{"compound": "SrN₆", "space_group": "No. 11", "system": "uniaxial [100] strain of +0.5%", "method": "DFT-PBEsol", "onset energy of strong light absorption (abs. coeff. 10/μm) [eV]": 4.286, "reflectance at 589 nm [%]": 13.58, "589 nm refractive index": 2.167, "k at 589 nm": 0.000, "193 nm refractive index": 0.554, "k at 193 nm": 1.747}
{"compound": "BaCaRuGaO₆", "space_group": "No. 216", "method": "MVS", "remark": "not the ground state; doubtful", "hole effective mass (harmonic mean over directions) [m_e]": 1.860}
{"compound": "In₂AlN₂As", "space_group": "No. 8", "method": "r²SCAN-L", "density of states N(E) averaged over approximately E_F ± 0.2 eV [states/eV per atom]": 0.162}
{"compound": "YAl₂Ga₆", "space_group": "No. 191", "method": "SevenNet-0 (machine-learned potential)", "lowest zone-center optical phonon frequency (negative if imaginary) [cm-1]": -32.17}
{"compound": "CuSnSb₂", "space_group": "No. 122", "method": "BEEF-vdW", "volume [A^3/atom]": 31}
{"compound": "Sc₂TaNbO₈", "space_group": "No. 3", "method": "DFT-PBEsol", "remark": "doubtful", "hole effective mass (harmonic mean over directions) [m_e]": 2.666}
{"compound": "UCo₂Ge₂", "space_group": "No. 139", "system": "ε_biax = +0.8% in the (001) plane", "method": "OFR2", "remark": "doubtful: the run may have ended in a false, metastable or unconverged electronic or spin state", "density of states N(E) averaged over approximately E_F ± 0.2 eV [states/eV per atom]": 0.836, "DOS spin polarization near E_F [%]": 14.21, "largest local spin magnetic moment μ_spin [μB]": 1.966}
{"compound": "Ag₃Cu₃Ga₂", "space_group": "No. 47", "method": "DFT (LDA)", "volume [A^3/atom]": 14}
{"compound": "Sb₄TeSe₃Cl₄", "space_group": "No. 156", "system": "ε_biax = -2.4% in the (0001) plane", "method": "r²SCAN+D3(BJ)", "volume [A^3/atom]": 29}
{"compound": "Co₂Ag₂Cu₃", "space_group": "No. 160", "method": "TM", "net spin moment [μB per atom]": 0.5}
{"compound": "Ta₂ZnBr₆", "space_group": "No. 12", "method": "SevenNet-l3i5 (machine-learned potential)", "remark": "doubtful: it includes the strain energy of another functional's geometry", "formation energy [eV atom⁻¹]": -0.8}
{"compound": "LaScAl2O6", "space_group": "P-3m1", "method": "DFT-PBEsol", "computed smallest valence-to-conduction band gap at the same k-point [eV]": 3.890}
{"compound": "Ba₃SSe₂", "space_group": "No. 164", "system": "ε_biax = +1% in the (11-20) plane", "method": "DFT (LDA)", "volume [A^3/atom]": 34}
{"compound": "Pb₃CdTe₄", "space_group": "No. 166", "system": "ε_biax = -1.2% in the (0001) plane", "method": "hybrid DFT (HSE06)", "computed band gap [eV]": 0.6}
{"compound": "Heusler-type Mn₃Si", "system": "ε_biax = +1% in the (001) plane", "method": "MACE-MPA-0 (machine-learned potential)", "volume [A^3/atom]": 11, "observed": "unstrained Mn3Si (Fm-3m): volume 11.71 Å³/atom (diffraction)"}
{"compound": "CsRbMg₂Bi₂", "space_group": "No. 99", "method": "hybrid DFT (HSE06)", "remark": "doubtful: it includes the strain energy of another functional's geometry", "formation energy [eV atom⁻¹]": -0.6}
{"compound": "PdAuBi₂", "space_group": "No. 164", "system": "at 2 GPa", "method": "SevenNet-l3i5 (machine-learned potential)", "polycrystalline shear modulus in the Voigt-Reuss-Hill approximation [GPa]": 11.41, "modulus of elasticity (Hill average) [GPa]": 32.71, "elastic stiffness c11 [GPa]": 94.50, "elastic stiffness c12 [GPa]": 84.36, "elastic stiffness c13 [GPa]": 66.10, "elastic stiffness c33 [GPa]": 120.5}
{"compound": "HfZr₃S₆Se₂", "space_group": "No. 156", "method": "r²SCAN0", "onset energy of strong light absorption (abs. coeff. 10/μm) [eV]": 3.013, "reflectance at 589 nm [%]": 24.11, "589 nm refractive index": 2.930, "k at 589 nm": 0.000, "193 nm refractive index": 2.775, "k at 193 nm": 1.305}
{"compound": "8H-SiC", "space_group": "No. 186", "system": "ε_biax = -1.6% in the (11-20) plane", "method": "DFT (LDA)", "computed smallest valence-to-conduction band gap at the same k-point [eV]": 2.786, "observed": "unstrained SiC (3C, F-43m): smallest direct gap 6.0 eV (298 K)"}
{"compound": "Fe₂Co₅Zn", "space_group": "No. 139", "method": "DFT (r2SCAN)", "density of states N(E) averaged over approximately E_F ± 0.2 eV [states/eV per atom]": 0.456, "DOS spin polarization near E_F [%]": -39.73, "largest local spin magnetic moment μ_spin [μB]": 3.018}
{"compound": "TiWAlC", "space_group": "No. 187", "method": "DFT-PBEsol", "density of states N(E) averaged over approximately E_F ± 0.2 eV [states/eV per atom]": 0.534}
{"compound": "C₁₈H₄Cl₄As₄S₄", "space_group": "No. 2", "system": "uniaxial [001] strain of -1.5%", "method": "rVV10", "strain-induced change in total energy [meV/atom]": 0.314, "tension-positive uniaxial stress [GPa]": -0.383}
{"compound": "Sr₂TeSe₂", "space_group": "No. 139", "system": "at 4 GPa", "method": "DFT-PBEsol", "hole effective mass (harmonic mean over directions) [m_e]": 0.438}
{"compound": "1T-TiS2", "space_group": "P-3m1", "method": "LDA (VWN)", "density of states N(E) averaged over approximately E_F ± 0.2 eV [states/eV per atom]": 0.185, "avg. Fermi velocity v_F [10⁵ m/s]": 2.845}